Calculated properties

compound & symmetry & case & measured & method & result \\
\hline
Cu$_{5}$Sn$_{2}$S$_{7}$ & C2 & +1.2% biaxial strain in the (100) plane & - & DFT-r2SCAN & maximum first-shell Cu–neighbour separation r$_{max}$ 2.332 angstrom; lattice strain perpendicular to the (100) planes -1.408 % \\
Nb$_{7}$Ta$_{2}$ & C2/m & at 2 GPa & - & DFT-r2SCAN & electronic DOS in a window of about ±0.2 eV centered on the Fermi energy 1.363 states/eV per atom \\
MgZn2Te3 & I-4m2 & - & - & DFT-PBEsol & static dielectric constant ε$_{0}$ 10.3 \\
ordered PbCuCrTe$_{0.5}$S$_{2.5}$ & Pm & - & - & GW (G0W0@r2SCAN) & theoretical band gap 0.48 eV \\
Cr$_{2}$Ti$_{2}$CN$_{3}$ & Cmm2 & +0.5% uniaxial strain along [001] & - & DFT-r2SCAN & length of lattice vector a 4.216 angstrom; cell length b 4.218 angstrom; lattice parameter c 8.420 angstrom; ρ 5.629 g/cm^3; mean NN distance 2.056 angstrom; smallest first-neighbour distance of chromium 2.014 angstrom \\
Ga$_{2}$BN$_{3}$ & Imm2 & at 2.5 GPa & - & GW (G0W0@HSE06) & theoretical band gap 4.53 eV \\
ordered Sb$_{2}$Se$_{1.25}$S$_{0.25}$Te$_{1.5}$ & Cm & +3% uniaxial strain along [100] & - & r2SCAN+D3(BJ) & hole effective mass (harmonic mean over directions) 0.455 mₑ; strain energy per atom 1.967 meV per atom; applied uniaxial stress (σ > 0 for tension) 0.696 GPa \\
Cr2Hf2C3 & R3m & - & - & MACE-MPA-0 (machine-learned potential) & V/N 11.4 A^3/atom \\
In3Al2P5 & R3m & - & - & M08-SO & strong-absorption onset (α = 10 μm⁻¹) 4.708 eV; R(589 nm) 20.10 %; index of refraction at 589 nm 2.625; optical extinction coefficient at a wavelength of 589 nm 0.000; index of refraction at 193 nm 4.292; optical extinction coefficient at a wavelength of 193 nm 1.864 \\
CrAg2 & I4/mmm & - & - & PBEsol+SOC & magnetic moment per atom 0.00 μ_B/atom \\
AlCdPS & R3m & - & - & OFR2 & electron band mass 0.18 mₑ \\
CuSnPbSe$_{3}$ & P2$_{1}$/m & - & - & DFT-r2SCAN & ρ 6.875 g/cm^3; mean NN distance 2.709 angstrom; length of lattice vector a 8.689 angstrom; cell length b 4.042 angstrom; lattice parameter c 8.866 angstrom; angle β between the conventional lattice vectors a and c 103.7 ° \\
PbSn$_{3}$Pd$_{2}$ & Pn$\bar{3}$m & - & - & SCAN+rVV10 & theoretical band gap 0.00 eV \\
LaYScAlO6 & R3 & +1.6% biaxial strain in the (0001) plane, other dimensions held & - & DFT-HSE06 & theoretical band gap 5.98 eV \\
Mn$_{4}$WCr$_{3}$Mo$_{4}$Si$_{4}$ & P$\bar{4}$3m & - & - & SevenNet-l3i5 (machine-learned potential) & Hill shear modulus 42.82 GPa; Young's modulus (Voigt–Reuss–Hill average) 123.2 GPa; single-crystal elastic constant C11 349.9 GPa; single-crystal elastic constant C12 329.7 GPa; single-crystal elastic constant C44 99.42 GPa; Voigt-Reuss-Hill Poisson ratio ν$_{VRH}$ 0.439 \\
hexagonal BiK$_{3}$ & P6$_{3}$/mmc & at 1 GPa & - & DFT-r2SCAN & theoretical band gap 0.55 eV \\
C$_{2}$H$_{3}$P$_{5}$O$_{2}$ & P2$_{1}$2$_{1}$2$_{1}$ & - & - & r2SCAN+D3(BJ) & theoretical minimum direct band gap 1.501 eV \\
ordered Na$_{0.5}$Li$_{0.5}$TaS$_{2}$ & P$\bar{3}$m1 & - & - & TM & hole effective mass (harmonic mean over directions) 0.611 mₑ \\
Cd$_{2}$MgSe$_{3}$ & P3m1 & on the lattice of MgCd2S3 & - & WC & theoretical band gap 1.21 eV \\
AlCo$_{3}$WMo$_{2}$Ge$_{2}$ & Pm & - & - & PET-OMat-S (machine-learned potential) & bulk modulus K 199 GPa \\
ZnAg$_{3}$ & Pm$\bar{3}$m & - & - & DFT (LDA) & V/N 15.4 A^3/atom \\
G-phase Al$_{12}$Mn & - & - & - & OFR2 & electronic DOS in a window of about ±0.4 eV centered on the Fermi energy 0.292 states/eV per atom \\
B$_{2}$Al$_{5}$P$_{7}$ & R3m & at 8 GPa & - & DFT-PBEsol & theoretical band gap 0.63 eV \\
PtSi & P6$_{3}$/mmc & - & PtSi (Pnma): volume 14.95 Å³/atom (diffraction) & OFR2 & V/N 15.7 A^3/atom \\